{"compound": "zinc-blende HgSe", "space_group": "F-43m", "system": "-1% uniaxial strain along [111]", "method": "r²SCAN", "remark": "without LO-TO splitting", "top zone-centre optical mode [1/cm]": 117, "experimental value": "unstrained HgSe (F-43m): highest zone-centre phonon = 133 cm⁻¹ (90 K, Raman scattering)"}
{"compound": "WPtAg", "space_group": "P4/nmm", "method": "r²SCAN", "remark": "without LO-TO splitting", "top zone-centre optical mode [1/cm]": 219}
{"compound": "YLu5WO12", "space_group": "P1", "method": "GGA-PBEsol", "remark": "without LO-TO splitting", "top zone-centre optical mode [1/cm]": 789}
{"compound": "In4Ga2P3As3", "space_group": "P3m1", "method": "PET-OMat-S (machine-learned potential)", "remark": "without LO-TO splitting", "top zone-centre optical mode [1/cm]": 339}
{"compound": "CuCoZnGa", "space_group": "F-43m", "method": "MACE-MPA-0 (machine-learned potential)", "remark": "without LO-TO splitting", "top zone-centre optical mode [1/cm]": 193}
{"compound": "KLiTa2O6", "space_group": "Pmm2", "method": "PET-MAD-S 1.6 (machine-learned potential)", "remark": "without LO-TO splitting", "top zone-centre optical mode [1/cm]": 832}
{"compound": "PtAu5", "space_group": "Cmmm", "system": "under biaxial strain of -1.2% in the (100) plane", "method": "SevenNet-l3i5 (machine-learned potential)", "remark": "without LO-TO splitting", "top zone-centre optical mode [1/cm]": 127}
{"compound": "Re3Si4", "space_group": "I4/mmm", "system": "at 8 gigapascals", "method": "GGA-PBEsol", "remark": "without LO-TO splitting", "top zone-centre optical mode [1/cm]": 452}
{"compound": "CuIn", "space_group": "P63/mmc", "method": "HSE", "remark": "without LO-TO splitting", "top zone-centre optical mode [1/cm]": 225}
{"compound": "ordered Ga0.25In0.75As", "space_group": "P-3m1", "system": "[1-100]–[0001] shear strain: +1.5%", "method": "GGA-PBEsol", "remark": "without LO-TO splitting", "top zone-centre optical mode [1/cm]": 148}
{"compound": "HfIrCu", "space_group": "Cmcm", "system": "under biaxial strain of -0.75% in the (010) plane", "method": "PET-MAD-S 1.6 (machine-learned potential)", "remark": "without LO-TO splitting", "top zone-centre optical mode [1/cm]": 242}
{"compound": "AlSbSiS", "space_group": "P3m1", "method": "rev-vdW-DF2", "remark": "without LO-TO splitting", "top zone-centre optical mode [1/cm]": 473}
{"compound": "KGaGe", "space_group": "P6_3/mmc", "system": "same cell size and shape as KGaSi", "method": "LDA", "remark": "without LO-TO splitting", "top zone-centre optical mode [1/cm]": 300}
{"compound": "Ti3Ru", "space_group": "Immm", "system": "(001) biaxial strain, ε_∥ = +2%, ε_⊥ = 0", "method": "r²SCAN", "remark": "without LO-TO splitting", "top zone-centre optical mode [1/cm]": 263}
{"compound": "CaLa2Ir", "space_group": "R-3m", "method": "r²SCAN", "remark": "without LO-TO splitting", "top zone-centre optical mode [1/cm]": 134}
{"compound": "ordered Mg0.75Hg0.25S", "space_group": "Cmmm", "system": "[100]–[010] shear strain: +5.4%", "method": "SevenNet-l3i5 (machine-learned potential)", "remark": "without LO-TO splitting", "top zone-centre optical mode [1/cm]": 275}
{"compound": "Hf2ZrS4Se2", "space_group": "P3m1", "method": "rVV10", "remark": "without LO-TO splitting", "top zone-centre optical mode [1/cm]": 316}
{"compound": "CdSnSiO5", "space_group": "C2/c", "system": "at 16 gigapascals", "method": "r²SCAN", "remark": "without LO-TO splitting", "top zone-centre optical mode [1/cm]": 1029}
{"compound": "Ti2NbAu", "space_group": "P4/mmm", "method": "PET-MAD-S 1.6 (machine-learned potential)", "remark": "without LO-TO splitting", "top zone-centre optical mode [1/cm]": 265}
{"compound": "In5GaAs6", "space_group": "P-4m2", "method": "r²SCAN", "remark": "without LO-TO splitting", "top zone-centre optical mode [1/cm]": 247}
{"compound": "beta-trilithium antimonide", "system": "[110]–[001] shear strain: +3.6%", "method": "r²SCAN", "remark": "without LO-TO splitting", "top zone-centre optical mode [1/cm]": 361}
{"compound": "YCuP2", "space_group": "I-4m2", "method": "GGA-PBEsol", "remark": "without LO-TO splitting", "top zone-centre optical mode [1/cm]": 438}
{"compound": "white tin (elemental tin)", "method": "GFN1-xTB (tight binding)", "remark": "without LO-TO splitting", "top zone-centre optical mode [1/cm]": 208, "experimental value": "highest zone-centre phonon = 126.6 cm⁻¹ (β-Sn, Γ5 mode, zero-pressure value of fit to pressure data, Raman spectroscopy)"}
{"compound": "Li2TeI6", "space_group": "R-3", "method": "optB88-vdW", "remark": "without LO-TO splitting", "top zone-centre optical mode [1/cm]": 233}